Calculated properties

When SiGeO4 [P1] (under biaxial strain of +0.5% in the (100) plane) is calculated with hybrid DFT (HSE06), the calculated band-gap energy is 6.40 eV.
When Al2S2Se [I41md] is calculated with AK13, the calculated band-gap energy is 4.15 eV.
We ran BEEF-vdW on Cr3Si-type trimolybdenum silicide and found that its calculated band-gap energy is 0.00 eV. Experimentally, it has a band gap of 0 eV (a metal, no gap).
When dipotassium pentafluoroaluminate (K2AlF5) [P4/mmm] is calculated with SCAN, the calculated band-gap energy is 7.24 eV.
When Ir2Hf2Ca [I4/mmm] (lattice fixed to that of CaNb2Ir2) is calculated with HISS, the calculated band-gap energy is 0.00 eV.
We ran hybrid DFT (HSE06) on SnLiP [R-3m] and found that its calculated band-gap energy is 0.00 eV.
We ran DFT (LDA) on Ag2ScNaCl6 [R3] (+1.5% (0001) biaxial strain, out-of-plane dimension fixed) and found that its calculated band-gap energy is 2.45 eV.
When ZnTeO4 [P2/c] (at a pressure of 4 GPa) is calculated with hybrid DFT (HSE06), the calculated band-gap energy is 3.00 eV.
We ran HSEsol on chalcopyrite magnesium silicon arsenide and found that its calculated band-gap energy is 1.75 eV. When it is measured, the band gap is 1.83 eV.
When In4NiCoY2 [Amm2] is calculated with HISS, the calculated band-gap energy is 0.00 eV.
We ran HSEsol on mercury(II) telluride (HgTe) [P42/mnm] and found that its calculated band-gap energy is 0.00 eV. When HgTe (F-43m) is measured, the band gap is 0 eV (a semimetal, at an unstated temperature).
When AuSBr [P-1] is calculated with HSE06+D3(BJ), the calculated band-gap energy is 0.99 eV.
When In2AsSb [I-42d] is calculated with PBE0+SOC, the calculated band-gap energy is 0.67 eV. Experiment gives InAs0.50Sb0.50 (alloy, zinc blende, F-43m) a band gap of 0.11 eV (film, 5 K, magneto-infrared transmission).
We ran hybrid DFT (HSE06) on Ba2ScRuO6 [Fm-3m] (remark: not the ground state; doubtful) and found that its calculated band-gap energy is 1.91 eV.
When CsRbGa2S4 [C2] is calculated with DD-r2SCANH+SOC, the calculated band-gap energy is 5.39 eV.
When barium calcium tungsten oxide (Ba2CaWO6) [C2/m] (uniaxial [001] strain of -2%) is calculated with DD-r2SCANH, the calculated band-gap energy is 5.28 eV. In the lab, unstrained Ba2CaWO6 (I4/m) shows an optical gap of 3.6 eV (at room temperature, from the onset of optical absorption).